## Al2NP (P-4m2)
revPBE results
heat of formation: -0.74 eV per atom

## La2Ni5B2 (R-3m)
PBE results
heat of formation: -0.37 eV per atom

## MoZrTiS6, sheet
PW91 results
heat of formation: -1.18 eV per atom

## ordered Sc0.25In0.75N (P-43m)
PBE+D2 results
remark: doubtful: it includes the strain energy of another functional's geometry
heat of formation: -0.39 eV per atom

## LiTi3Se6 (P-3m1)
LDA results
heat of formation: -1.27 eV per atom

## ordered Ga0.75In0.25N (C2/m)
SevenNet-l3i5 (machine-learned potential) results
heat of formation: 0.10 eV per atom

## Li4SiCS6 (C2)
r2SCAN+D4 results
remark: doubtful: it includes the strain energy of another functional's geometry
heat of formation: -0.87 eV per atom

## FePtNi6 (P4/mmm)
LAK results
remark: doubtful: it includes the strain energy of another functional's geometry
heat of formation: -0.07 eV per atom

## Pb2CoZnS4 (P4/mmm)
LDA results
remark: doubtful: it includes the strain energy of another functional's geometry
heat of formation: -0.29 eV per atom

## IrPdGe2 (Pmc21)
PBEsol results
heat of formation: -0.46 eV per atom

## WC-type TaC (P-6m2)
PBEsol results
heat of formation: -0.25 eV per atom
lab value: TaC (Fm-3m): formation enthalpy = -144.1 kJ/mol (compiled thermochemical value)

## ordered Sn0.5Si0.5O2 (P-3m1)
PBEsol results
remark: doubtful: it includes the strain energy of another functional's geometry
heat of formation: -1.85 eV per atom

## ZrN (P63/mmc), started as P63/mmc
LAK results
heat of formation: -1.79 eV per atom
lab value: ZrN (B1, Fm-3m): formation enthalpy = -368.4 kJ/mol

## AuAg2Cl3 (Cmcm)
vdW-DF-C09 results
heat of formation: -0.48 eV per atom

## MoSeTe (R3m)
r2SCAN results
remark: doubtful: it includes the strain energy of another functional's geometry
heat of formation: -0.47 eV per atom

## Cr4AlSnC2 (P-6m2)
LDA results
remark: doubtful: it includes the strain energy of another functional's geometry
heat of formation: -0.06 eV per atom